We ran GGA-PBEsol on a (110)-oriented surface of diamond cubic Si (Fd-3m, No. 227) (slab thickness 7.7 Å, H-passivated) and found that its calculated electronic band gap is 1.1 eV. As measured, bulk Si (diamond structure, Fd-3m) has a band gap of 1.1 eV (0 K). When the Nb_Zr defect (site 2 of 3) in HfZr2N3 (P-3m1, No. 164) (25% Nb doping) is calculated with r2SCAN meta-GGA, the unit-cell edge length a is 3.203 Å, the unit cell dimension c is 15.75 Å, the average distance from the impurity site to the 6 nearest atoms is 2.269 Å and the lattice volume change on a per-atom basis is -1.887 %. We ran r2SCAN meta-GGA on a (11-20)-oriented surface of TiSiC2 (P3m1, No. 156) (6.4 Å thick film) and found that its CBM depth below vacuum is 3.3 eV. We ran GGA-PBE on a (110)-oriented surface of zinc-blende CdO (10.9 Å thick film) and found that its ionization potential is 5.7 eV. When the neutral Te_Sn defect in a sheet of SnSb2Te4 (simulation box of 28 atoms) is calculated with PBE+D3, the electron work function is 4.3 eV. When KRbSn2O3 (R-3m) is calculated with MACE-MPA-0 (machine-learned potential) (remark: doubtful: the cell and its end members may not have kept one structure), the ΔH_mix relative to Rb2Sn2O3 (R-3m) and K2Sn2O3 (R-3m) is -0.165 meV/atom. We ran GGA-PBEsol on a (100)-oriented surface of IrO2 (P42/mnm, No. 136) (4.5 Å thick film) and found that its electron work function is 6.0 eV. When the neutral Va_Ca defect in CaSO4 (P6222, No. 180) (simulation box of 36 atoms) is calculated with GGA-PBEsol, the total spin moment ms of the cell is 2 μ_B and the maximum site-projected spin moment is 0.164 μ_B. When the neutral Ti_Pt defect in B19 TiPt (32-atom cell, Ti-rich growth conditions) is calculated with r2SCAN+SOC (remark: doubtful: it includes the strain energy of another functional's geometry), the E_f is 0.0 eV. When Pt2SSe2Te (Pm) is calculated with rev-vdW-DF2, the DOS near EF (about ±0.4 eV) is 0.286 states/eV per atom. We ran WC on the Mn_Mo defect in VMoO2 (P-3m1, No. 164) (25% Mn doping) and found that its DOS near EF (about ±0.4 eV) is 0.595 states/eV per atom, its spin polarization around the Fermi energy is 4.43 %, its total spin moment ms of the cell is 3.257 μ_B and its maximum site-projected spin moment is 3.162 μ_B. We ran GGA-PBEsol on a (100)-oriented surface of ordered W0.5Mo0.5Si2 (C2/m, No. 12) (15.6 Å thick film) and found that its γ_surf is 2.7 J m-2. We ran vdW-DF-cx on the Mo_V defect in Na3VO4 (I-42m, No. 121) (1 of 4 replaced) (remark: doubtful: it includes the strain energy of another functional's geometry) and found that its substitutional energy is 3.2 eV. We ran PET-OMat-S (machine-learned potential) on TaVP2 (Imm2) and found that its K0 is 177 GPa. When the (110) surface of GeSiO4 (C2221) (15.2 Å film) is calculated with GGA-PBE, the mean NN distance is 1.653 Å, the extent of the slab's atomic coordinates along the surface normal is 14.08 Å and the closest atom–atom distance is 1.611 Å. We ran GGA-PBEsol on ordered SnSe1.75S0.25 (R3m, No. 160) and found that its theoretical density is 5.636 g/cm3, its mean NN distance is 2.671 Å, its unit-cell edge length a is 7.584 Å, its unit cell dimension c is 18.80 Å, its average nearest-neighbor distance around S (CN = 3) is 2.597 Å and its average nearest-neighbor distance around Se (CN = 3) is 2.711 Å. We ran WC+SOC on the (111) surface of Ru (Fm-3m) (19.6 Å film) and found that its DOS near EF (about ±0.2 eV) is 1.193 states/eV per atom. We ran GGA-PBEsol on a (10-10)-oriented surface of 1T-RhTe2 (6.8 Å thick film) (remark: doubtful) and found that its DOS near EF (about ±0.2 eV) is 0.415 states/eV per atom. When Ge7Si5 (Cm) is calculated with SCAN (remark: doubtful: it includes the strain energy of another functional's geometry), the formation energy per atom is 0.0 eV per atom. When a (001)-oriented surface of EuS (Fm-3m, No. 225) (5.7 Å thick film) is calculated with GGA-PBEsol, the net magnetic moment μ is 3.5 μB/atom. When the neutral Va_O defect (site 2 of 2) in ordered LiTa0.5Nb0.5O3 (R3, No. 146) (40-atom supercell, elemental reference states) is calculated with GGA-PBEsol, the E_f is 6.4 eV. We ran GGA-PBE on Ta2N (P-31m) and found that its unit-cell edge length a is 5.316 Å and its unit cell dimension c is 4.961 Å. Experiment gives it a = 5.255, c = 4.919 Å (trigonal). When the (010) surface of Hf3SiO8 (Cmmm) (9.9 Å film) is calculated with GGA-PBE, the ionization potential is 7.1 eV. When ZnCl2 (P42/nmc) is calculated with PBE+D3(BJ), the mean atomic volume is 24 Å3/atom. Experimentally, ZnCl2 (P21/c) has a volume of 25.33 Å³/atom (diffraction).